formula, space group, system, functional, remark, result, experimental value
wurtzite ZnO, P63mc, +1.5% shear strain between [11-20] and [1-100], Tersoff (force field), -, elastic strain energy 0.392 meV atom⁻¹; shear stress 0.701 GPa, -
lutetium gallium aluminum phosphide LuGa2Al4P7, "Imm2, No. 44", -, DFT (r2SCAN), -, conduction-band effective mass 1.90 m₀, -
Cd2Ga2O5, R3m, on the lattice of Cd2In2O5, DFT (r2SCAN), -, calculated direct band gap 0.280 eV, -
hexagonal Al4SiC4, -, -, vdW-DF-cx, -, calculated band gap 1.11 eV, "band gap = 2.5 eV (hexagonal wurtzite-type Al4SiC4, phase modulated spectroscopic ellipsometry)"
hafnium platinum sulfide HfPtS4, "P1, No. 1", at p = 1.5 GPa, r2SCAN+D3(BJ), -, conduction-band effective mass 0.72 m₀, -
zirconium antimonide Zr3Sb4, "I4/mmm, No. 139", -, WC, -, mean density of states in a window of roughly ±0.2 eV centred on EF 0.516 states/eV per atom, -
Gd3O2F4, I4/mmm, -, SevenNet-0 (machine-learned potential), -, elastic stiffness constant C44 47.10 GPa; Poisson's ratio (Voigt–Reuss–Hill average) 0.282; longitudinal sound velocity vl (polycrystalline) 4.235 km/s; vt (polycrystal) 2.335 km/s; Debye temperature from elastic constants 327.1 K, -
intermetallic Mn3Pt12Cu, "P4/mmm, No. 123", -, r2SCAN+rVV10, -, atomic volume 14.6 A^3/atom, -
Ge2H6O2Se, "Cmcm, No. 63", -, r2SCAN+D3(BJ), -, atomic volume 13.7 A^3/atom, -
calcium technetium fluoride CaTcF6, "P312, No. 149", -, GAM, -, heat of formation -2.66 eV/atom, -
ordered Ti0.5Hf2.5Ta2, "P4/mmm, No. 123", -, DFT-LDA, -, mean density of states in a window of roughly ±0.2 eV centred on EF 1.761 states/eV per atom, -
calcium bismuth hafnium oxide CaBi2HfO6, "P-6m2, No. 187", -, hybrid DFT (HSE06), -, unit-cell edge length a 3.759 Å; c 12.71 Å; theoretical density 7.820 g/cm3; average nearest-neighbor distance 2.148 Å, -
MgSnO3, P4mm, -, rev-vdW-DF2, doubtful, reciprocal of the direction-averaged inverse hole effective mass 2.459 m₀, -
cobalt selenide Co3Se2, "Cmcm, No. 63", -, PBEsol+DMFT, -, largest persistent d-electron local moment in the paramagnet 0.403 Bohr magnetons; largest instantaneous d-electron local moment 1.475 Bohr magnetons; quasiparticle mass renormalization 1.735, -
ordered MgSn0.75Ge0.25As2, "P1, No. 1", -1% axial strain in the [001] direction, GLLB-SC, -, calculated direct band gap 1.550 eV, -
intermetallic AgCuAu2Sn2, "Immm, No. 71", -2% axial strain in the [100] direction, DFT (r2SCAN), -, calculated band gap 0.00 eV, -